Simulation summary

PBEsol predicts that Ti3MoN2 [Pc] has a volume of 12.1 Å³ per atom.
PBE predicts that In6GaSb [P-6m2] has a lattice constant a of 6.660 Å, a lattice constant c of 5.609 Å, a density of 6.786 g/cm³ and a mean distance to the nearest neighbour of 3.310 Å.
PBE predicts that Ta2N [P6_3/mmc] (lattice fixed to that of Re2N) has a mean distance to the nearest neighbour of 2.129 Å and a mean distance from the Ta site to its 3 nearest neighbours of 2.129 Å.
PBE+D3(BJ) predicts that ordered Na0.5Li0.5BaBi [P-62m] has a hole mass (harmonic mean over directions) of 0.149 m_e.
In experiments on GeSb4Te7 (amorphous), the optical gap is 0.5 eV (film, optical transmission). r2SCAN+rVV10 predicts that trigonal GeSb4Te7 (+1.2% biaxial strain parallel to (0001)) has a computed band gap of 0.28 eV.
LDA predicts that ZnSnSeTe [R3m] (remark: doubtful: the gap is so narrow that the bands may be inverted) has a hole mass (harmonic mean over directions) of 0.450 m_e.
revPBE+D3(BJ) gives GaAl2As3 [P3m1] (+1% biaxial strain parallel to (0001)) a volume of 22.8 Å³ per atom.
PBEsol predicts that HgZn2Sn [F-43m] has a volume of 20.2 Å³ per atom.
PBE predicts that Co3Ta2Si4 [P-3m1] has a computed band gap of 0.00 eV.
MACE-MPA-0 (machine-learned potential) gives Hf2ZrNb2N5 [R-3m] (-2% biaxial strain parallel to (0001)) a volume of 11.3 Å³ per atom.
MACE-MPA-0 (machine-learned potential) gives HfTa2MoC4 [R3m] a volume of 11.3 Å³ per atom.
LDA predicts that ZrTaCSi [R3m] (remark: doubtful: it includes the strain energy of another functional's geometry) has an energy of formation of -0.59 eV per atom.
PBE+U predicts that NaTl2MnO3 [P42/mnm] has a lattice constant a of 9.648 Å and a lattice constant c of 5.667 Å.
PBEsol gives Ca5CdO6 [Cm] (-1.5% uniaxial strain along [100]) a lattice constant a of 11.49 Å, a lattice constant b of 3.994 Å, a lattice constant c of 8.256 Å, a density of 3.584 g/cm³, a mean distance to the nearest neighbour of 2.266 Å and a shortest distance from Ca to its first shell of neighbours of 2.258 Å.
PET-OMAD-S (machine-learned potential) gives Ga3Al3PSb5 [P3m1] an energy of formation of -0.13 eV per atom.
PBEsol gives InAlSn4N2 [P-6m2] a volume of 19.3 Å³ per atom.
PET-MAD-S 1.6 (machine-learned potential) gives PbSiSb2 [P3m1] a volume of 34.7 Å³ per atom.
HSE06 predicts that YGe2SbTe5 [P3m1] (lattice fixed to that of ScGe2SbTe5) has a computed band gap of 0.68 eV.
r2SCAN gives MgZnO2 [Pmc21] (+0.8% uniaxial strain along [100]) a mean electron mass of 0.30 electron masses.
Experiment gives unstrained LaMnSi2 (Cmcm) an ordered moment of 2.07 μB (for Mn, 2 K, neutron powder diffraction). PBEsol gives LaMnSi2 [Cmcm] (+2% biaxial strain in the (010) plane, other dimensions held) a density of states within about 0.2 eV of the Fermi level of 0.494 states/eV per atom, a spin polarisation near the Fermi level of -26.41 %, a largest spin moment on one atom of 1.775 μB, an energy relative to the unstrained cell of 12.32 meV/atom and a mean in-plane stress, positive in tension of 5.187 GPa.
PW91 predicts that ordered SnS0.5Se0.5 [P4/mmm] (remark: doubtful: it includes the strain energy of another functional's geometry) has an energy relative to the Pmm2 structure of 3.06 meV/atom.
HSE06@PBE predicts that AgAsF4 [Cmmm] has a computed band gap of 2.99 eV.
r2SCAN gives Ir2CoNiSi4 [Pm] (sheared by +1.8% between the [001] and [010] axes) a computed band gap of 0.00 eV.
PBE+D3(BJ) gives CaMgCd2Cl8 [P2/m] (sheared by +1.12% between the [010] and [100] axes) a computed band gap of 3.82 eV.